CaLa4Se5 (I4/m), neutral Ca interstitial, 30-atom cell, from the pure elements by PBEsol => E_f 3.71 eV
Cu₃MnTe₄ (P4̄3m, #215) by r2SCAN (remark: doubtful) => volume 24.9 Å³ per atom
NiTi₃ (Imm2, #44), aluminum replacing nickel (AlNi), x_Al = 20% by r²SCAN+rVV10 => DOS near EF (about ±0.4 eV) 1.066 states/eV per atom
TiSi₃O₈ (Pmmm, #47), neutral silicon monovacancy (VSi) (site 1 of 3), calculated in a cell of 36 atoms by PBEsol+SOC (remark: doubtful: the moment doesn't fit the electron count, so bands are partly filled on this k-mesh) => net spin magnetisation per cell 3.333 μ_B, largest on-site spin moment 0.393 μ_B, maximum magnitude of the site-projected orbital moment 0.003 μ_B
AgInS2 (Pna21), (100) surface, 14.0 Å film by vdW-DF2 => calculated bandgap 0.73 eV; vs measured: bulk AgInS2 (Pna21): band gap 1.98 eV (300 K, polarized electroreflectance)
MoNbTaP₃ (Cm, #8), neutral molybdenum monovacancy (VMo), calculated in a cell of 36 atoms by r2SCAN => average outward displacement of the defect's nearest neighbors 0.001 Å, maximum displacement of a host atom from its unrelaxed position 0.064 Å
CuPd₄Sr₂Ge₃ (C222, #21), gold replacing palladium (AuPd) (site 2 of 3), 1 out of 12 by PBEsol => ΔE_sub 0.55 eV
Ca₈As₅S (I4̄, #82), tin replacing arsenic (SnAs) (site 2 of 2), 1 out of 10 by LDA (remark: doubtful: it includes the strain energy of another functional's geometry) => ΔE_sub 1.68 eV
WMo4S10 (Cm), sheet, 2 layers by r2SCAN (remark: doubtful) => ionization energy 5.63 eV
2Ha-TaSe₂, scandium replacing tantalum (ScTa), 1 out of 8 by mBEEF (remark: doubtful: the cells may differ in a second way, such as a distortion that only some of them made, so their differences needn't come from the stated change) => DOS near EF (about ±0.4 eV) 0.452 states/eV per atom
Zn₁₁Ca (I4₁/amd, #141), neutral zinc monovacancy (VZn) (site 3 of 3), calculated in a cell of 24 atoms by PBEsol => DOS near EF (about ±0.4 eV) 0.242 states/eV per atom
PtNiTa₅Ti (Pmm2, #25) by LDA => volume 15.8 Å³ per atom
La₁₀Ge₃As₃ (P31m, #157), neutral lanthanum monovacancy (VLa) (next to 3 As, 3 Ge and 8 La), pure-element reservoirs, 48-atom supercell by PBEsol => E_f 1.37 eV
Ga₂In₂BAs₅(112̄0) (R3m, #160), 6.0 Å slab by HSE06 => calculated Eg^dir 0.692 eV
Ag₇Pd₂Ca₃ (R3̄m, #166) by PET-OMat-S (machine-learned potential) => K0 66 GPa
La₃GeS₂ (P3̄m1, #164) by r2SCAN => DOS near EF (about ±0.2 eV) 0.393 states/eV per atom
AgSbH₆ (Fm3̄m, #225) by LDA (remark: doubtful: it includes the strain energy of another functional's geometry) => formation energy from the elements 0.27 eV per atom
Na2NiVF7 (Imma), neutral Ni vacancy, 44-atom cell, from the pure elements by HSE06 (remark: not the ground state; doubtful: it includes the strain energy of another functional's geometry) => E_f 5.08 eV
Y₂SSe₂ (Immm, #71) by GLLB-SC => electron effective mass 0.47 m0
ReRa₂AgS₄O₂ (I4/mmm, #139) by r2SCAN => formation energy from the elements -1.36 eV per atom
IrLaCa₂Sr (P2/m, #10), iron replacing iridium (FeIr), 1 out of 6 by r2SCAN => a 5.519 Å, unit cell dimension b 5.826 Å, c 5.821 Å, mean distance between the dopant and its 6 nearest neighbours 2.938 Å, relative change in volume per atom 1.059 %
beta-PbO₂, lutetium replacing lead (LuPb), x_Lu = 12.5% by PBEsol (remark: doubtful) => net spin magnetisation per cell 0.373 μ_B, largest on-site spin moment 0.094 μ_B
AlIn₄N₅ (Cm, #8), neutral indium monovacancy (VIn) (site 2 of 4), pure-element reservoirs, 30-atom supercell by PBEsol => E_f 6.43 eV
Sr₂TeBr₂ (R3̄m, #166), atomically thin sheet, 2-layer-thick film by TASK (remark: doubtful: the result may owe much to the strain of another method's geometry) => calculated Eg^dir 4.909 eV